Calculated properties

We ran r²SCAN on Bi2Se3 (P21/m) (-1.5% biaxial strain in the (100) plane) and found that its static dielectric constant is 52.0. When unstrained Bi2Se3 (rhombohedral tetradymite, R-3m) is measured, the static permittivity is 113 (in the basal plane).
When BiSb3Ge2O10 (P1) is calculated with GGA-PBEsol, the static dielectric constant is 24.9.
When delafossite copper(I) gallium oxide (external pressure of 2.5 GPa) is calculated with GGA-PBEsol, the static dielectric constant is 10.4.
We ran GGA-PBEsol on cubic potassium tantalum oxide (remark: doubtful: two programs disagree under PBEsol) and found that its static dielectric constant is 268.6. Measurements on it find a static permittivity of 243 (cubic).
When ordered RbLiMg0.5Zn0.5Se2 (No. 21) is calculated with r²SCAN, the static dielectric constant is 8.9.
When ordered In0.25Al0.75P (No. 156) (strained +6.75% in shear between [0001] and [1-100]) is calculated with GGA-PBEsol, the static dielectric constant is 11.4.
When Sr2MgAs2 (No. 36) is calculated with r²SCAN, the static dielectric constant is 14.1.
We ran r²SCAN on trirutile-type magnesium ditantalate and found that its static dielectric constant is 31.3. In the lab, MgTa2O6 (P42/mnm) shows a static permittivity of 30.5 (powder, microwave dielectric measurement).
When Sr2Al2Si2P5N (No. 1) is calculated with r²SCAN, the static dielectric constant is 13.7.
When RbPdO6Br (No. 149) (at the lattice parameters of CsPdO6Br) is calculated with r²SCAN, the static dielectric constant is 9.4.
We ran r²SCAN on Ca2ZnPAs (No. 36) and found that its static dielectric constant is 16.1.
When zinc-blende cadmium(II) telluride (No. 216) (+3% [110] uniaxial strain) is calculated with r²SCAN (remark: doubtful), the static dielectric constant is 10.9. When unstrained CdTe (F-43m) is measured, the static permittivity is 10.6 (300 K).
When Zn6S2TeSe3 (No. 1) (-0.75% [001] uniaxial strain) is calculated with r²SCAN, the static dielectric constant is 9.5.
We ran r²SCAN on ordered Cs0.5Rb0.5SbF4 (No. 5) and found that its static dielectric constant is 6.6.
When ordered Mg0.4Zn0.6S0.2Te0.8 (No. 160) is calculated with GGA-PBEsol (remark: doubtful), the static dielectric constant is 10.0.
When CdSnGeZnO4 (Pm) (+3% shear strain between [010] and [001]) is calculated with r²SCAN, the static dielectric constant is 16.7.
When Mg3Sb2O8 (R-3m) is calculated with GGA-PBEsol, the static dielectric constant is 11.2.
We ran GGA-PBEsol on Y3BiO2S4 (No. 8) and found that its static dielectric constant is 30.6.
When ordered K0.5Na1.5CuAs (No. 6) is calculated with GGA-PBEsol (remark: doubtful), the static dielectric constant is 16.4.
When Sn3SiO8 (Immm) is calculated with GGA-PBEsol, the static dielectric constant is 15.3.
When InTe (R-3m) is calculated with r²SCAN+D3(BJ) (remark: doubtful), the static dielectric constant is 10.7.
We ran r²SCAN on GeB2ZrS3O3 (No. 1) and found that its static dielectric constant is 10.4.
When AcCuOTe (No. 129) is calculated with r²SCAN+D3(BJ)-ATM, the static dielectric constant is 16.6.
We ran r²SCAN+D3(BJ) on antimony(III) phosphate (No. 63) and found that its static dielectric constant is 39.4.